Computed values

Task: estimate the PET-MAD-S 1.6 (machine-learned potential) result for Al6PSb5 in P3m1.
Answer: lowest zone-center optical phonon frequency (negative if imaginary) 34.14 cm⁻¹, mean phonon thermal conductivity κph at a temperature of 300 K 24.50 W/m-K, κ_lat ⊥ c at room temperature 27.61 W/m-K, κph ∥ c at room temperature 18.29 W/m-K and average κL at room temperature (isotopically pure) 24.96 W/m-K

Task: estimate the EAM (force field) result for Al5Ni in P4/mmm.
Answer: Hill-averaged shear modulus GH 31.05 GPa, isotropic Young's modulus in the Voigt–Reuss–Hill (VRH) scheme 82.59 GPa, elastic stiffness coefficient c11 134.0 GPa, elastic stiffness coefficient c12 56.58 GPa, elastic stiffness coefficient c13 65.50 GPa and elastic stiffness coefficient c33 93.86 GPa

Task: estimate the HSE06 result for InNiPdSc in F-43m.
Answer: aggregate shear-wave velocity VS 2.394 km s⁻¹ and Debye temperature ΘD from the average sound velocity 314.7 K

Q: What does r²SCAN+rVV10 give for CdCu2S2Se2Sn in C2 (+1.5% isotropic strain within the (001) plane)?
A: The mean atomic volume is 22.8 A^3/atom.

Q: What does PBEsol+DMFT give for Al3NiRh2 in P-3m1?
A: The theoretical bandgap energy is 0.00 eV.

Task: estimate the PBEsol result for SrRu2P2 in I4/mmm.
Answer: (ρλ)_c 19.64 10⁻¹⁶ Ω m²

Task: estimate the r2SCAN result for Mo4MgGeC2 in P-6m2.
Answer: density of states N(E) averaged over approximately EF ± 0.2 eV 0.473 states/eV per atom

Task: estimate the PBEsol result for BaCa3Zn2 in P4mm.
Answer: lowest zone-center optical phonon frequency (negative if imaginary) 42.52 cm⁻¹

Q: What does HSE06 give for β1-Cu3Al in Fm-3m (+1% uniaxial strain along [001]) (remark: without LO-TO splitting)?
A: The highest phonon wavenumber at q = 0 (without LO–TO splitting) is 281 cm⁻¹.

Task: estimate the PBEsol on HSE06 bands + spin-orbit coupling result for zinc-blende GaN in F-43m (uniaxial strain ε = -3% along [111]).
Answer: isotropically averaged electron mobility μe at room temperature 1960 cm2/V·s, longitudinal electron mobility (parallel to stress, 300 K) 1688 cm2/V·s, electron mobility μe at room temperature averaged over directions normal to the stress axis 2097 cm2/V·s, 300 K hole mobility μp, avg. over crystal directions 198.9 cm2/V·s, longitudinal hole mobility μh (along the stress, T = 300 K) 453.0 cm2/V·s and μp (⊥ stress, avg., 300 K) 71.82 cm2/V·s
In the lab, unstrained GaN (zincblende, F-43m) shows a hole mobility of 350 cm²/(V s) (300 K). In the lab, unstrained GaN (β, F-43m) shows an electron mobility of 760 cm²/(V s) (300 K, Hall mobility, relatively pure samples).

Q: What does N12 give for GaIn2P3Y6 in C2/m?
A: The density of states N(E) averaged over approximately EF ± 0.4 eV is 0.494 states/eV per atom and the ΔH_mix relative to Y2InP (R-3m) and Y2GaP (R-3m) is 12.38 meV/atom.

Task: estimate the PBEsol result for TaNO in I41md (+0.75% biaxial strain in the (001) plane).
Answer: mean atomic volume 13.1 A^3/atom
In experiments on unstrained TaNO (P21/c), the volume is 10.76 Å³/atom (diffraction).